TiSi₂O₆ (C2, No. 5), -1.5% biaxial strain parallel to (001) by RPBE -> volume per atom 14.6 Å3/atom
SnGe₃Se₃Te (Pm, No. 6) by rVV10 -> volume per atom 27.3 Å3/atom
Cd₆S₃SeTe₂ (P3m1, No. 156), +1% biaxial strain parallel to (112̄0) by PBEsol -> volume per atom 28.1 Å3/atom
Al₄SbAs₂P (P4̄2m, No. 111) by GFN1-xTB (tight binding) -> volume per atom 22.4 Å3/atom
InGaSb₂ (P3m1, No. 156) by PBE -> volume per atom 33.1 Å3/atom
ReMoO6 (P21/m) by PBE -> volume per atom 13.8 Å3/atom
CuAlAsCl (R3m), +2.4% biaxial strain in the (0001) plane by vdW-DF-cx -> volume per atom 22.7 Å3/atom
Si₇Ge₄Sn₃ (Cm, No. 8) by PET-OMat-S (machine-learned potential) -> volume per atom 24.3 Å3/atom
TaSiC₂ (P3m1, No. 156), +2.4% biaxial strain parallel to (0001) by PET-OMat-S (machine-learned potential) -> volume per atom 12.8 Å3/atom
Na₂LiAlH₆ (Fm3̄m, No. 225), -2% uniaxial deformation along [110] by PBEsol -> volume per atom 9.5 Å3/atom
cubic AlF₃, +1.5% biaxial strain parallel to (111) by PBEsol -> volume per atom 11.9 Å3/atom; vs expt.: unstrained AlF3 (R-3c): volume 10.90 Å³/atom (diffraction)
TaWSe₄ (P6̄m2, No. 187), -2% uniaxial deformation along [112̄0] by PBE+D3(BJ) -> volume per atom 20.3 Å3/atom
GaSc₃N₄ (P4̄3m, No. 215) by PBE -> volume per atom 14.0 Å3/atom
In₂SbAs (P4mm, No. 99) by LDA -> volume per atom 25.1 Å3/atom
LaAlO₃ (Imma, No. 74), +2.4% biaxial strain parallel to (001) by PBEsol -> volume per atom 11.2 Å3/atom; vs expt.: unstrained LaAlO3 (Pm-3m): volume 11.08 Å³/atom (diffraction)
Mg₃Se₂Te (P3̄m1, No. 164) by PBEsol -> volume per atom 22.0 Å3/atom
Hf₂CoNiSi₂ (R3m, No. 160) by PBEsol -> volume per atom 15.6 Å3/atom
ZnGeHf₂P₄ (I4̄, No. 82) by PBE -> volume per atom 23.7 Å3/atom
PdAuSn₈ (C222, No. 21), +1.5% uniaxial deformation along [010] by LDA -> volume per atom 23.7 Å3/atom
CdSO₄ (Cmcm, No. 63) by PBEsol -> volume per atom 12.2 Å3/atom; vs expt.: CdSO4 (Pmn21): volume 12.12 Å³/atom (diffraction)
Mg3Zn2O5 (R-3m), at 4 GPa by PET-MAD-S 1.6 (machine-learned potential) -> volume per atom 9.3 Å3/atom
InGaAlAs₃ (P3m1, No. 156) by PET-OMat-S (machine-learned potential) -> volume per atom 25.6 Å3/atom
NbW₂Mo (P2/m, No. 10), -1% biaxial strain parallel to (001) by PBE -> volume per atom 16.3 Å3/atom
Ti₄VCN₄ (Immm, No. 71), -1.5% biaxial strain parallel to (001) by PBEsol -> volume per atom 9.0 Å3/atom
WCrB₈ (C2/m, No. 12), +0.8% biaxial strain parallel to (010) by PET-OMat-S (machine-learned potential) -> volume per atom 8.2 Å3/atom
MoNb₄C₂N₃ (R3̄m, No. 166), external pressure of 5 GPa by PBE -> volume per atom 10.6 Å3/atom
HfTi₃Nb₂N₆ (P4/mmm, No. 123) by PET-OMat-S (machine-learned potential) -> volume per atom 10.5 Å3/atom
GaAl₃N₄ (Pm, No. 6), +2% biaxial strain parallel to (010) by PBEsol -> volume per atom 11.0 Å3/atom
Ga₂AsCl (Pmn2₁, No. 31) by PET-MAD-S 1.6 (machine-learned potential) -> volume per atom 26.7 Å3/atom
θ-Al2O3 (C2/m), +0.5% biaxial strain in the (001) plane by PBE -> volume per atom 9.7 Å3/atom; vs expt.: unstrained Al2O3 (C2/m): volume 9.37 Å³/atom (diffraction)
Ti3MoSi3Ge (Pmm2), +1.6% biaxial strain in the (100) plane by r2SCAN -> volume per atom 15.0 Å3/atom
Rh₃Ag₃Sb₂ (P4mm, No. 99) by MACE-MPA-0 (machine-learned potential) -> volume per atom 17.5 Å3/atom